First-principles data

Task: estimate the GGA-PBE result for a (100)-oriented W3GeSi5 surface (No. 42) (t_film = 9.1 Å).
Answer: work function φ 4.3 eV

Q: What does GGA-PBE give for Ga5P2As3 (No. 44)?
A: The theoretical band gap is 1.0 eV.
When GaAs0.6P0.4 (alloy, F-43m) is measured, the band gap is 1.91 eV (300 K).

Task: estimate the GGA-PBEsol result for Cs2InAlBr4Cl2 (I4/mmm).
Answer: ΔEf -1.5 eV/atom

Q: What does r²SCAN give for the Ga_Si defect in Si (1/54 substitution)?
A: The theoretical maximum bandgap in the neighbourhood of the Fermi energy is 0.671 eV and the theoretical energy gap between occupied and unoccupied states is 0.000 eV.
In the lab, undoped Si (cubic, Fd-3m) shows a band gap of 1.12 eV (298 K).

Q: What does GGA-PBE give for a neutral Si vacancy (site 2 of 3) in TaSi3C4 (P3m1) (32-atom cell)?
A: The electronic DOS in a window of about ±0.4 eV centered on the Fermi energy is 0.244 states/eV per atom.

Q: What does PET-OMat-S (machine-learned potential) give for chalcopyrite CdSnP2?
A: The ω_max(Γ) of the simulation cell is 328.9 1/cm.

Task: estimate the GGA-PBEsol result for a neutral Pt vacancy (11-fold site) in Pt2Si (P31m) (27-atom cell).
Answer: avg. 1NN radial relaxation around the defect (+ outward, − inward) 0.018 Å and maximum host-atom displacement 0.271 Å

Task: estimate the HSE result for a (100) surface slab of HfTiO4 (thickness t ≈ 8 Å).
Answer: valence band maximum below the vacuum level 7.9 eV

Q: What does WC give for a neutral Si vacancy (next to 4 Si) in Si5C3 (P-43m) (32-atom cell, Si-rich) (remark: doubtful: it includes the strain energy of another functional's geometry)?
A: The formation energy E_f is 1.6 eV.

Task: estimate the GGA-PBEsol result for a (001) surface slab of ScSe (ca. 8 Å thick, outermost scandium exchanged for indium).
Answer: work function φ 4.3 eV

Task: estimate the GGA-PBEsol result for the (001) surface of In (I4/mmm) (8.6 Å film).
Answer: mean NN distance 3.264 Å and slab thickness between the outermost nuclei 6.543 Å

Q: What does GGA-PBEsol give for the V_S[0] defect in orthorhombic InS (No. 58) (indium-rich, 32 atoms/cell)?
A: The formation energy E_f is 1.2 eV.

Task: estimate the LDA result for the (10-10) surface of Ti3CN2 (P-3m1) (7.8 Å film).
Answer: electronic DOS in a window of about ±0.2 eV centered on the Fermi energy 0.402 states/eV per atom

Task: estimate the LAK result for a neutral In vacancy (site 2 of 2) in In2AlN3 (P3m1) (24-atom cell, from the pure elements) (remark: doubtful: it includes the strain energy of another functional's geometry).
Answer: formation energy E_f 5.6 eV

Q: What does HSEsol give for a free-standing 2D crystal of WMoSe3Te (No. 31) (1L nanosheet)?
A: The theoretical minimum direct band gap is 1.841 eV.

Q: What does PET-OMAD-S (machine-learned potential) give for a (11-20)-oriented ScAuSi surface (No. 187) (t_film = 8.4 Å)?
A: The surface energy γ is 1.5 J/m².